DFT results

Ga2AlSb3 [Pm, monoclinic], +2% strain along the [001] axis, no transverse cell relaxation / HSE06@PBE / theoretical band gap: 0.76 eV
PbMgI4 [R-3m, rhombohedral] / rev-vdW-DF2 / theoretical band gap: 1.44 eV
GeHfO4 [P63mc, hexagonal] / r²SCAN / theoretical band gap: 5.19 eV
Hg6SeS2Te3 [P31m, trigonal] / PBE+D3(BJ) / theoretical band gap: 0.00 eV
FePb2 [P42/mnm, tetragonal] / PBEsol / theoretical band gap: 0.00 eV
alpha-gallium(III) nitride, at the lattice parameters of AlN / PBE / theoretical band gap: 2.52 eV [observed: unstrained GaN (hexagonal, P63mc): band gap = 3.44 eV (298 K)]
PtS2 [P63mc] / GW (G0W0 from PBE) / theoretical band gap: 1.36 eV [observed: PtS2 (P-3m1): band gap = 0.95 eV]
hexagonal cadmium(II) sulfide / HSE06@PBE / theoretical band gap: 2.11 eV [observed: band gap = 2.42 eV (wurtzite, at Γ)]
Li2SbNbO6 [R-3, rhombohedral] / SCAN / theoretical band gap: 3.02 eV
KAgO [I4/mmm] / HSE06@PBE / theoretical band gap: 2.98 eV
KTlAl2F8 [Cmmm] / PBE / theoretical band gap: 5.06 eV
MoSeTe, 2D form / WC / theoretical band gap: 1.36 eV
TlCu2Br3 [Cmcm, orthorhombic] / PBE / theoretical band gap: 1.81 eV
Mn2NiMgAl4 [Pmmm] / PBE / theoretical band gap: 0.00 eV
indium monosulfide [C2/m, monoclinic] / r²SCAN / theoretical band gap: 1.14 eV [observed: InS (orthorhombic, Pnnm): band gap = 1.9 eV]
In2SeS [P-1] / HSE06@PBE / theoretical band gap: 1.28 eV
ordered GaTe0.5Se0.5 [P-3m1, trigonal], under uniaxial strain of -2.4% in the [0001] direction / HSE06 / theoretical band gap: 0.92 eV [observed: GaTe0.5Se0.5 (alloy, monoclinic, C2/m): band gap = 1.8 eV (nanostructure, photoluminescence)]
alpha-quartz SiO2 [P3221] / PBE / theoretical band gap: 5.69 eV [observed: band gap = 9.0 eV (quartz, approximate)]
Ca2HgSb [Fm-3m, cubic], (111)-plane biaxial strain: +1% / LDA / theoretical band gap: 0.00 eV
hafnium dioxide [P42/nmc, tetragonal], under 8 GPa / LDA / theoretical band gap: 4.33 eV [observed: HfO2 (phase not stated) at ambient pressure: band gap = 5.6 eV]
MgZn2Se3 [P3m1, trigonal] / PBEsol / theoretical band gap: 1.42 eV
AgCu2Sb2 [P-3m1], at 2 GPa / LDA / theoretical band gap: 0.00 eV
zirconium oxide [Pca21, orthorhombic] / PBEsol / theoretical band gap: 3.84 eV [observed: ZrO2 (phase not stated): band gap = 5.8 eV (indirect)]
KYZr2O6 [P4/mmm, tetragonal], at the lattice parameters of KLaZr2O6 / PBEsol / theoretical band gap: 2.67 eV